LDA gives delta-NbN a mean Fermi velocity of 9.019 10⁵ m/s. PBE+D3(BJ) predicts that Sc<sub>2</sub>CuS<sub>3</sub>Se [P-6m2] (+1.5% [11-20] uniaxial strain) has a volume of 21.0 Å³ per atom. PBE predicts that Na<sub>4</sub>MgAu [I422] (remark: doubtful; without LO-TO splitting) has a highest zone-center phonon frequency of 279 cm⁻¹. rev-vdW-DF2 gives Ge<sub>2</sub>Y<sub>2</sub>Te<sub>5</sub> [P-3m1] ((0001) biaxial strain, ε<sub>∥</sub> = +3%, ε<sub>⊥</sub> = 0) an energy relative to the unstrained cell of 13.59 meV/atom and a mean in-plane stress, positive in tension of 2.262 GPa. r2SCAN predicts that VWC2 [Pmm2] (-4.5% biaxial strain in the (001) plane) has a volume of 9.3 Å³ per atom. PBE gives post-perovskite Ga<sub>2</sub>O<sub>3</sub> (remark: doubtful: it includes the strain energy of another functional's geometry) a formation energy of -1.50 eV per atom. In the lab, Ga2O3 (β, monoclinic, C2/m) shows a formation enthalpy of -1089.1 kJ/mol. SevenNet-0 (machine-learned potential) gives Zr<sub>2</sub>Nb<sub>4</sub>C<sub>3</sub>N<sub>3</sub> [P3m1] a volume of 11.7 Å³ per atom. PBEsol predicts that ordered ZnZr<sub>0.5</sub>Ti<sub>0.5</sub>O<sub>3</sub> [C2/m] (biaxially strained by +1% in the (001) plane) (remark: doubtful) has a hole mass (harmonic mean over directions) of 1.996 m_e. MACE-MPA-0 (machine-learned potential) predicts that CoCu<sub>3</sub> [P-6m2] has a formation energy of 0.08 eV per atom. PBEsol gives Pd<sub>4</sub>Ni<sub>3</sub> [R-3m] (biaxially strained by +2% in the (0001) plane) a lattice constant a of 2.719 Å, a lattice constant c of 43.65 Å, a density of 10.72 g/cm³, a mean distance to the nearest neighbour of 2.523 Å, a shortest distance from Ni to its first shell of neighbours of 2.405 Å and a longest distance from Ni to its first shell of neighbours of 2.719 Å. PBE+D3(BJ) predicts that ordered Mg<sub>0.5</sub>Zn<sub>0.5</sub>O [P3m1] (remark: doubtful: it includes the strain energy of another functional's geometry) has an energy relative to the Cm structure of -1.27 meV/atom. PET-OMat-S (machine-learned potential) predicts that Cr<sub>2</sub>NCl [P3m1] (remark: without LO-TO splitting) has a highest zone-center phonon frequency of 639 cm⁻¹. PBE gives ordered SnS<sub>0.2</sub>Te<sub>0.8</sub> [I4/mmm] (-1.5% [001] uniaxial strain) a mean transverse strain of 0.097 %. PBE+U predicts that TlCoZrF7 [Cmcm] has a volume of 15.1 Å³ per atom. SevenNet-l3i5 (machine-learned potential) gives MnPd<sub>3</sub>B<sub>2</sub>C<sub>2</sub> [P-6m2] (remark: without LO-TO splitting) a highest zone-center phonon frequency of 1152 cm⁻¹. LDA predicts that orthorhombic BaTiO<sub>3</sub> has a mean electronic relative permittivity of 6.134 and a long-wavelength refractive index (mean over directions) of 2.477. In the lab, BaTiO3 (Amm2) shows a refractive index of 2.395 (orthorhombic, at 589 nm, least principal value). In the lab, BaTiO3 (P4mm) shows an electronic permittivity of 5.8 (from n squared). PET-OMat-S (machine-learned potential) gives Ti3TaAl8 [Imm2] (+2% biaxial strain in the (010) plane) a volume of 16.4 Å³ per atom. rSCAN gives ordered PbZr<sub>0.5</sub>Ti<sub>0.5</sub>O<sub>3</sub> [Imm2] a theoretical band gap of 2.70 eV. PBEsol gives orthorhombic tridymite (SiO<sub>2</sub>) [C222<sub>1</sub>] a theoretical smallest direct gap of 5.535 eV. Experiment gives SiO2 (P42/mnm) an optical gap of 8.75 eV (single crystal, 290 K, optical absorption threshold). PBEsol+D3(BJ) gives ZnSnO<sub>2</sub> [I4mm] a hole mass (harmonic mean over directions) of 0.543 m_e. optB88-vdW predicts that PtCoOSe [R3m] (+1.5% [1-100] uniaxial strain) has a volume of 14.3 Å³ per atom. PBE predicts that Cd3Ga2SnO8 [Cm] (+2% biaxial strain in the (100) plane) has a longest distance from Cd to its first shell of neighbours of 2.687 Å and a strain normal to the (100) plane of -1.839 %. SevenNet-0 (machine-learned potential) gives BaPbTi<sub>2</sub>O<sub>6</sub> [P4/mmm] (biaxially strained by -1.5% in the (001) plane) a volume of 12.6 Å³ per atom. PBEsol gives Re<sub>3</sub>Fe<sub>3</sub>Pt<sub>2</sub> [Amm2] (-3% [001] uniaxial strain) a theoretical band gap of 0.00 eV. r2SCAN predicts that wurtzite Si<sub>0.5</sub>Ge<sub>0.5</sub> [P6<sub>3</sub>mc] (+2% [1-100] uniaxial strain) has an energy relative to the unstrained cell of 4.335 meV/atom and a uniaxial stress, positive in tension of 3.246 GPa. PBE predicts that rutile GeO<sub>2</sub> (biaxially strained by +1% in the (001) plane) (remark: without LO-TO splitting) has a highest zone-center phonon frequency of 770 cm⁻¹. Measurements on unstrained GeO2 (rutile-type, P42/mnm) find a highest zone-centre phonon of 873 cm⁻¹ (300 K, micro-Raman spectroscopy). MS2 gives D022 NbAl<sub>3</sub> [I4/mmm] (biaxially strained by +0.75% in the (001) plane) a volume of 16.0 Å³ per atom. PET-OMat-S (machine-learned potential) predicts that TaMnC [I-4m2] (remark: not the ground state; without LO-TO splitting) has a highest zone-center phonon frequency of 793 cm⁻¹. PBEsol gives AuCu3-type ScIn3 [Pm-3m] a density of states within about 0.2 eV of the Fermi level of 0.491 states/eV per atom, a mean Fermi velocity of 6.535 10⁵ m/s, a shear modulus (Hill average) of 27.82 GPa, a Young's modulus (Hill average) of 73.08 GPa, an elastic constant C11 of 102.2 GPa and an elastic constant C12 of 46.65 GPa. PBE+D3(BJ) gives ordered AlTe<sub>0.25</sub>Se<sub>0.5</sub>S<sub>0.25</sub> [P3m1] (-0.8% [1-100] uniaxial strain) a lattice constant a of 3.750 Å, a lattice constant c of 16.38 Å, a density of 3.527 g/cm³, a mean distance to the nearest neighbour of 2.466 Å, a shortest distance from Te to its first shell of neighbours of 2.601 Å and a longest distance from Te to its first shell of neighbours of 2.603 Å. WC predicts that BiMn<sub>2</sub>VO<sub>7</sub> [Cm] has a net magnetic moment of 0.73 μB per atom. HSE06 predicts that Na<sub>2</sub>NiAlF<sub>7</sub> weberite (applied [100]–[001] shear of +1.2%) has a largest spin moment on one atom of 1.760 μB. Measurements on unstrained Na2NiAlF7 (phase not stated) find an ordered moment of 1.1 μB (for Ni, 4.2 K, neutron diffraction).